| Formula | Symmetry | Case | Theory | Result | measured |
|---|---|---|---|---|---|
| MnCs2F6 | P-3m1, No. 164 | -1% biaxial strain in the (0001) plane | PBEsol | a-axis lattice constant 5.999 Å; c-axis lattice parameter 5.042 Å; ρ_calc 4.593 g/cm³; avg. NN distance r_NN 2.093 Å; minimum first-shell coordination distance d_min of Cs 3.046 Å; largest Cs–ligand distance in the first coordination shell 3.204 Å | unstrained MnCs2F6 (K2PtCl6 type, Fm-3m): density 4.068 g/cm³ (X-ray density) |
| Na2CN2 | C2/m, No. 12 | - | PBEsol | a-axis lattice constant 5.016 Å; b lattice parameter 4.949 Å; c-axis lattice parameter 5.480 Å; ρ_calc 2.222 g/cm³; avg. NN distance r_NN 1.707 Å; lattice angle β of the conventional cell 109.1 degrees | - |
| AlAg2 | Pmmn, No. 59 | - | r2SCAN | a-axis lattice constant 2.968 Å; b lattice parameter 3.961 Å; c-axis lattice parameter 8.509 Å; ρ_calc 8.058 g/cm³; avg. NN distance r_NN 2.746 Å; minimum first-shell coordination distance d_min of Al 2.733 Å | AlAg2 (Mg type (hP2), P63/mmc): density 8.12 g/cm³ |
| LiAcFeH6 | P3m1 | -0.5% uniaxial strain along [0001] | HSE06 | a-axis lattice constant 4.790 Å; c-axis lattice parameter 4.449 Å; ρ_calc 5.556 g/cm³; avg. NN distance r_NN 1.746 Å; minimum first-shell coordination distance d_min of Li 1.971 Å; largest Li–ligand distance in the first coordination shell 1.971 Å | - |
| Ge2MnTe4 | R-3m, No. 166 | - | r2SCAN+rVV10 | a-axis lattice constant 3.997 Å; c-axis lattice parameter 41.35 Å; ρ_calc 6.189 g/cm³; avg. NN distance r_NN 2.761 Å | - |
| rock-salt SrO | Fm-3m | - | HSE06 | a-axis lattice constant 5.166 Å; ρ_calc 4.992 g/cm³; avg. NN distance r_NN 2.583 Å; minimum first-shell coordination distance d_min of O 2.583 Å; largest O–ligand distance in the first coordination shell 2.583 Å | a = 5.16 Å (powder, X-ray diffraction), density 4.99 g/cm³ (rock salt, 300 K, X-ray density) |
| GaCo4Mn3 | P4/mmm, No. 123 | - | PBEsol | a-axis lattice constant 5.601 Å; c-axis lattice parameter 2.842 Å; ρ_calc 8.758 g/cm³; avg. NN distance r_NN 2.422 Å | - |
| Sn2LaKO6 | I-42m, No. 121 | -1% biaxial strain in the (001) plane | r2SCAN | a-axis lattice constant 5.615 Å; c-axis lattice parameter 8.322 Å; ρ_calc 6.473 g/cm³; avg. NN distance r_NN 2.159 Å; minimum first-shell coordination distance d_min of O 2.043 Å; largest O–ligand distance in the first coordination shell 2.081 Å | - |